Simulation summary

At the SevenNet-l3i5 (machine-learned potential) level, SnFe2V in I4/mmm, tetragonal (remark: doubtful) shows a ΔHf of -0.05 eV/atom.
At the GGA-PBEsol level, In2AuPd2Ag in P3m1, trigonal shows a theoretical density of 12.13 g/cm³, an average distance from each atom to its closest neighbor of 2.768 angstrom, a cell parameter a of 4.565 angstrom, a cell parameter along the c axis of 5.669 angstrom and an average of the 14 shortest interatomic distances from the In site of 3.003 angstrom.
According to GGA-PBE, elpasolite GaKRb2F6 has a calculated energy gap of 5.91 eV.
At the r²SCAN level, GaLuO3 in P6_3cm, hexagonal shows a theoretical density of 8.235 g/cm³, an average distance from each atom to its closest neighbor of 1.978 angstrom, a cell parameter a of 5.934 angstrom, a cell parameter along the c axis of 11.61 angstrom and an average of the 7 shortest interatomic distances from the Lu site of 2.269 angstrom. As measured, GaLuO3 (phase not stated) has a density of 8.8 g/cm³.
According to GGA-PBE, ordered W0.25Mo0.75Se0.5Te1.5 in P3m1, trigonal has a calculated minimum direct band gap of 0.269 eV.
At the r²SCAN level, W shows a cell parameter a of 3.168 angstrom, a theoretical density of 19.20 g/cm³ and an average distance from each atom to its closest neighbor of 2.744 angstrom. As measured, it has a = 3.16 Å (powder, Debye-Scherrer X-ray diffraction) and a density of 19.3 g/cm³ (bulk).
According to SCAN, AlB3N4 in P-4m2, tetragonal (under biaxial strain of -1.5% in the (110) plane) has a me* of 0.45 m_e.
According to WC, La2SSe2 in P-6m2, hexagonal has a calculated energy gap of 1.19 eV.
At the PET-OMat-S+D3(BJ) (machine-learned potential) level, SnSSe in P3m1 (P3m1 order with 40% unlike pairs) shows a ΔHf of -0.45 eV/atom.
According to DFT-LDA, FeSi-type RuGe (remark: doubtful: the gap is so narrow that the bands may be crossed or inverted) has a calculated minimum direct band gap of 0.249 eV. In experiments on RuGe (P213), the band gap is 0.15 eV (B20 cubic, ceramic, electrical resistivity).
According to GGA-PBE, Fe11VY in Imm2, orthorhombic has a cell parameter a of 4.678 angstrom, a length of lattice vector b of 8.400 angstrom and a cell parameter along the c axis of 8.469 angstrom.
According to SevenNet-l3i5 (machine-learned potential), NbLiSe3 in C2/m, monoclinic (remark: doubtful: it relaxed to a cell whose proportions differ from the given one's by over 8%) has a ΔHf of -0.82 eV/atom.
At the GGA-PBEsol level, Al3CuNiRu in P4mm, tetragonal shows a near-Fermi-level density of states (DOS, window half-width ≈ 0.2 eV) of 0.379 states/eV per atom.
According to r²SCAN, ReW3 in Pm-3n, cubic has a volume of 15.6 Å3/atom.
At the r2SCAN+rVV10 level, BiMnTe3 in C2/m, monoclinic (remark: doubtful: it includes the strain energy of another functional's geometry) shows a ΔHf of -0.22 eV/atom.
According to PBEsol+D3(BJ), ordered CdS0.5Se0.5 in P-4m2, tetragonal (P-4m2 configuration, 33% heteroatomic pairs) (remark: doubtful: it includes the strain energy of another functional's geometry) has a ΔE relative to the I212121 configuration of 0.880 meV atom⁻¹.
According to PBE+D4, Mg2CaAs2 in P-3m1, trigonal (under biaxial strain of +1.6% in the (0001) plane) (remark: doubtful: the cell isn't fully relaxed) has a calculated minimum direct band gap of 1.297 eV.
According to revPBE+D3(BJ), a two-dimensional crystal of ordered InSe0.5S0.5 has a lowest optical phonon frequency at Γ (imaginary shown as negative) of 36.99 1/cm.
At the GGA-PBE level, Mg4HfSiO8 in C2/m (remark: doubtful) shows a harmonic mean of the directional hole effective masses of 3.336 m_e.
According to GGA-PBEsol, W2MoTa in Pmmm, orthorhombic has a bulk elastic modulus of 294 GPa.
According to mBJ, SnSi2O6 in C2, monoclinic (in the Si2GeO6 lattice) (remark: doubtful) has a harmonic mean of the directional hole effective masses of 2.946 m_e.
At the GGA-PBE level, SnSc3N in Pm-3m, cubic shows a lowest optical phonon frequency at Γ (imaginary shown as negative) of 148.6 1/cm.
According to revTPSS, TaAs in P-6m2, hexagonal has a calculated energy gap of 0.00 eV.
According to GGA-PBEsol, Pd4Se in P-42_1c, tetragonal (+0.5% strain applied along the [001] axis) has a volume of 15.4 Å3/atom.